trigonal Ti2AlN3 (P-3m1)
functional: r2SCAN
net magnetization: 0.05 μB per atom

monoclinic InMg2O4 (P21/m)
functional: r2SCAN
net magnetization: 0.00 μB per atom

orthorhombic Ag2Ca (Imma)
functional: r2SCAN+rVV10
net magnetization: 0.00 μB per atom

orthorhombic CrTi3C (Cmcm)
functional: r2SCAN
net magnetization: 0.00 μB per atom

orthorhombic Fe10NiO16 (C2221)
functional: r2SCAN+U
net magnetization: 0.44 μB per atom

TcO3 (Pnma)
functional: HSE06
net magnetization: 0.00 μB per atom

rhombohedral CoSbF6 (R3)
functional: r2SCAN+U+rVV10
net magnetization: 0.00 μB per atom

Ba3Sm2O6 (R-3c)
functional: r2SCANh
remark: 4f moments left out
net magnetization: 0.00 μB per atom

orthorhombic AlInSrO4 (Pna21)
functional: r2SCAN
net magnetization: 0.00 μB per atom

CaSn2 (R-3m)
functional: PBEsol
net magnetization: 0.00 μB per atom

rhombohedral NiFe3NbSc (R3m)
functional: revTPSS
net magnetization: 0.00 μB per atom

hexagonal gallium iron oxide (FeGaO3) (P63/mmc)
functional: r2SCAN+U
net magnetization: 0.00 μB per atom
measured: FeGaO3 (orthorhombic Pc2_1n, Pna21): saturation moment per atom = 0.09 μB (ceramic, 5 K, vibrating sample magnetometry)

Mg2CoIr5B2 (P4/mbm)
functional: r2SCAN
net magnetization: 0.00 μB per atom

rhombohedral InSbTe3 (R3m)
functional: r2SCAN+rVV10
net magnetization: 0.00 μB per atom

rhombohedral MoSnO3 (R3m)
functional: r2SCAN+rVV10
net magnetization: 0.29 μB per atom

orthorhombic V2Fe4CdO12 (Cmce)
functional: r2SCAN+U
net magnetization: 0.00 μB per atom